First-principles data

## trirutile ZnSb$_{2}$O$_{6}$
DFT-HSE06 results
calculated smallest valence-to-conduction band separation at the same k-point: 2.77 eV
measured: band gap = 3.35 eV (powder, UV-vis diffuse reflectance)

## Ti3C (Pbcn)
DFT-r2SCAN results
volume per atom: 14 A^3/atom

## monoclinic K$_{2}$SnTe$_{3}$ (C2/m), (110) face
DFT-r2SCAN results
E$_{surf}$: 0.1 J/m2

## tetragonal NbFe$_{2}$Au$_{7}$ (P4/mmm)
DFT-r2SCAN results
calculated density: 15.85 g cm⁻³
energy relative to competing phases: 41 meV/atom
cohesive energy E$_{c}$: 3.98 eV atom⁻¹
N(E$_{F}$): 0.49 per eV per atom